Q: What does r2SCAN give for W3Lu2O12 in Ia-3d?
A: The volume per atom is 18 Å³/atom.

Q: What does HSE06 give for ordered Ta2.5Nb0.5Ir2PtAl2Sb in C2?
A: The calculated direct gap E_g^dir is 0.31 eV and the calculated band gap with SOC is 0.35 eV.

Task: estimate the r2SCAN result for Mg2HgF6 in P42/mnm.
Answer: volume per atom 13 Å³/atom

Q: What does HSE06 give for Al2Os3Ru3MgSi7 in P-1?
A: The calculated E_g is 0.7 eV.

Q: What does HSE06 give for ZnDyAsO in P4/nmm?
A: The enthalpy of formation is -2.0 eV per atom.

Measurements on ZnLaAsO (tetragonal ZrCuSiAs-type, P4/nmm) find a band gap of 1.5 eV (quoted from earlier work).
Task: estimate the HSE06 result for ZnLaAsO in R-3m.
Answer: calculated direct gap E_g^dir 1.71 eV and calculated band gap with SOC 1.60 eV

Task: estimate the r2SCAN result for the (110) surface of GdNi7O12 in Im-3.
Answer: surface energy γ 1.8 J/m^2

Task: estimate the r2SCAN result for the (11-23) face of Al7Au3Ca in R-3c.
Answer: surface energy γ 1.1 J/m^2

Task: estimate the r2SCAN result for the (110) face of SnRh6U in P4/mmm.
Answer: E_vac − E_F 4.0 eV

Task: estimate the r2SCAN result for the (311) face of Nb2Sc6C7 in Fm-3m.
Answer: surface energy γ 1.9 J/m^2

Task: estimate the r2SCAN result for Ir2K6O9 in Cm.
Answer: largest atom-resolved magnetic moment 0.65 Bohr magnetons, magnetisation μ_0M 0.00 T and magnetic energy difference ΔE = E_other − E_FM (lowest-energy other order) -7 meV per magnetic atom

Q: What does r2SCAN+U+rVV10 give for O1-NiO2 in P-3m1?
A: The modulus of elasticity in shear is 54 GPa and the Young's modulus (Y) is 134 GPa.

Task: estimate the r2SCAN+rVV10 result for CsH in Pm-3m.
Answer: magnetization M 0.0 μB/atom

Task: estimate the r2SCAN result for Ca4Li4Si2S5 in P-3m1.
Answer: bulk modulus K 54 GPa

Q: What does r2SCAN give for Al2MoTiSi2 in Amm2?
A: The average energy of a set of vacancies is 1.48 eV.

Task: estimate the r2SCAN result for Ta7Cs4Se14 in P63/m.
Answer: modulus of elasticity in shear 15 GPa and Young's modulus (Y) 41 GPa